DFT results

| Formula | Symmetry | System | Functional | Result | observed |
|---|---|---|---|---|---|
| HfTi2SiC4 | P3m1 | - | AM05 | electron effective mass 0.63 electron masses | - |
| InCoMn2N | P4/mmm, No. 123 | +1% biaxial strain in the (001) plane | PET-OMat-S (machine-learned potential) | energy relative to the unstrained cell 1.173 meV/atom; mean in-plane stress, positive in tension 1.443 GPa | - |
| Ni6HfSb | P4/mmm, No. 123 | - | PBEsol+DMFT | largest lasting moment of a d shell in the paramagnet 0.065 μB; largest instantaneous moment of a d shell 1.019 μB; mass enhancement of the quasiparticles 1.344 | - |
| Na3TaF8 (sodium octafluorotantalate) | C2/c, No. 15 | - | DFT-r2SCAN | lattice constant a 11.47 Å; lattice constant b 5.313 Å; lattice constant c 11.05 Å; density 4.607 g/cm³; mean distance to the nearest neighbour 2.069 Å; β of the conventional cell 120.7 ° | a = 11.52, b = 5.38, c = 11.21 Å (X-ray diffraction, on the paper's own axes) |